Simulation summary

Within r2SCAN meta-GGA, the neutral sodium vacancy (5-fold site) in Na₂In₂SiS₆ (Cc, no. 9) (44-atom host supercell, chemical potentials taken from the elemental phases) is found to have a formation energy of 3.99 eV.
Sr₃SiCl₂ (Immm, no. 71) was studied in HSE06 hybrid DFT, where its lattice constant a equals 4.576 Å, its lattice constant b equals 6.158 Å, its lattice constant c equals 13.54 Å, its density equals 3.150 g/cm³, its mean distance to the nearest neighbour equals 3.070 Å and its shortest distance between two atoms equals 3.048 Å.
MoNi₁₄Ga (P4/mmm, no. 123) was studied in DFT (PBEsol), where its density of states within about 0.4 eV of the Fermi level equals 1.386 states/eV per atom, its spin polarisation near the Fermi level equals -33.16 % and its largest spin moment on one atom equals 0.682 μB.
Ir substituting for Co in CoNi3Ge2Si2 (Amm2) (1 in 4) was studied in r2SCAN+rVV10, where its substitution energy equals -0.30 eV.
Within MACE-MPA-0 (machine-learned potential), V₈Au (I4/mmm, no. 139) is found to have an elastic constant C44 of 45.04 GPa, a Poisson's ratio (Hill average) of 0.366, a longitudinal speed of sound in a polycrystal of 5.388 km/s, a transverse speed of sound in a polycrystal of 2.477 km/s and an elastic Debye temperature of 346.3 K.
Within r2SCAN meta-GGA, In substituting for Ga in BaMnGa2Ge (P2/m) (1 in 12) is found to have a lattice constant a of 4.642 Å, a lattice constant b of 4.746 Å, a lattice constant c of 4.788 Å, a mean distance from the doped site to its 2 nearest neighbours of 2.513 Å and a change in volume per atom of 1.349 %.
Within r2SCAN+D3(BJ), a 2D sheet of ZnSnO₃ (R3m, no. 160) (1-layer-thick film) (remark: doubtful) is found to have a work function of 5.43 eV.
A cadmium-on-indium substitution (10-fold site) in BaIr₂In₉ (P6/mmm, no. 191) (substituted fraction x = 1/18) was studied in r2SCAN+SOC (remark: doubtful: it includes the strain energy of another functional's geometry), where its substitution energy equals 0.05 eV.
Within r2SCAN meta-GGA, CsMoTeO₆ (P312, no. 149) is found to have a volume of 18.2 Å³ per atom.
Within N12, the (010) face of Sc₃NiZn₂ (Cmmm, no. 65) (13.7 Å thick film) (remark: doubtful) is found to have a density of states within about 0.2 eV of the Fermi level of 0.862 states/eV per atom.
Within r2SCAN meta-GGA, the (112̄0) face of Ag₂PdSn (P6̄m2, no. 187) (7.5 Å thick film) is found to have a work function of 4.43 eV.
Within r2SCAN+SOC, Rh2ZnGe (Fm-3m) is found to have a density of states within about 0.4 eV of the Fermi level of 0.472 states/eV per atom.
Within LAK, a 2D sheet of In₂Ga₂S₃Se is found to have a calculated widest gap near the Fermi level of 2.627 eV and a calculated gap between filled and empty levels of 2.627 eV.
Within DD-r2SCANH, BaSrCrNbO₆ (F4̄3m, no. 216) (remark: not the ground state) is found to have a largest spin moment on one atom of 2.826 μB.
Within SOGGA, Ca₃YNi₈ (Cm, no. 8) is found to have a density of states within about 0.4 eV of the Fermi level of 0.853 states/eV per atom.
delta3-MoN was studied in DFT (PBEsol), where its density of states within about 0.4 eV of the Fermi level equals 0.402 states/eV per atom.
TaWS2Te2 (P-6m2) was studied in HSE06+D3(BJ) (remark: doubtful: a reported test of magnetic order or of stability may not show what is said of it), where its density of states within about 0.4 eV of the Fermi level equals 0.544 states/eV per atom.
Within HISS, a zinc-on-aluminum substitution in Ni₅Al (Cmmm, no. 65) (substituted fraction x = 1/6) is found to have a density of states within about 0.4 eV of the Fermi level of 0.237 states/eV per atom, a spin polarisation near the Fermi level of -10.62 %, a net spin moment of the cell of 18.66 μB and a largest spin moment on one atom of 0.877 μB.
Within DFT-LDA, the neutral titanium vacancy (15-fold site) in Ti₁₀CuSb₅ (C2, no. 5) (32-atom supercell) is found to have a density of states within about 0.4 eV of the Fermi level of 1.054 states/eV per atom.
Ca₃PdNi (P2₁/m, no. 11) was studied in r2SCAN meta-GGA, where its lattice constant a equals 7.940 Å, its lattice constant b equals 4.189 Å, its lattice constant c equals 8.190 Å, its density equals 3.786 g/cm³, its mean distance to the nearest neighbour equals 2.775 Å and its β of the conventional cell equals 113.2 °.
A manganese-on-lithium substitution in LiCu₃TiTe₄ (P4̄3m, no. 215) (substituted fraction x = 1/4) was studied in DFT (PBEsol), where its calculated widest gap near the Fermi level equals 0.815 eV and its calculated gap between filled and empty levels equals 0.000 eV. Experimentally, undoped LiCu3TiTe4 (P-43m) has a band gap of 1.34 eV (powder, diffuse reflectance).
A neutral gold-on-silver antisite (12-fold site) in Au₈Ag₃In₂ (Cmmm, no. 65) (26-atom host supercell, chemical potentials taken from the elemental phases) was studied in r2SCAN meta-GGA, where its formation energy equals 0.05 eV.
An antimony-on-hafnium substitution in MgV₂HfO₆ (R3, no. 146) (substituted fraction x = 1/4) was studied in DFT (PBEsol) (remark: doubtful: the cell isn't fully relaxed), where its net spin moment of the cell equals 16.86 μB and its largest spin moment on one atom equals 1.688 μB.
Within DFT (PBEsol), the (100) surface of SrCuCo2F8 (Cmmm) (10.2 Å film) (remark: doubtful: two programs disagree under PBEsol) is found to have a net magnetic moment of 0.58 μB per atom.
V₄NiPd₂ (Cmmm, no. 65) was studied in HSE06 hybrid DFT, where its formation energy equals -0.05 eV per atom.
Within DFT (PBEsol), the (110) surface of Ti4AuZn (P4/mmm) (6.4 Å film) is found to have a surface energy of 2.13 J/m².
Ag₃Al₅ (P4mm, no. 99) was studied in SOGGA, where its density of states within about 0.4 eV of the Fermi level equals 0.308 states/eV per atom.
The (100) face of Zr₂TiSi₂ (P4/mbm, no. 127) (13.6 Å thick film) was studied in PET-OMAD-S (machine-learned potential), where its surface energy equals 2.35 J/m².
Al₇BSb₈ (Imm2, no. 44) was studied in LAK (remark: doubtful: it includes the strain energy of another functional's geometry), where its energy of mixing from AlSb and BSb in the P42/mnm structure equals 66.35 meV/atom.
The (100) face of Ta₂Si (Pnma, no. 62) (10.1 Å thick film) was studied in HSE06 hybrid DFT, where its work function equals 3.71 eV.
Within mBEEF, the (110) face of SnSe (I4/mmm, no. 139) (9.1 Å thick film) is found to have an ionization potential of 4.65 eV. Experiment gives SnSe (orthorhombic (GeS-type, Pnma)) an ionisation energy of 4.92 eV ((100) face, XPS secondary cut-off).
Within DFT-LDA, L12 TiAl₃ (Pm3̄m, no. 221) is found to have a density of states within about 0.2 eV of the Fermi level of 0.592 states/eV per atom and a mean Fermi velocity of 5.202 10⁵ m/s.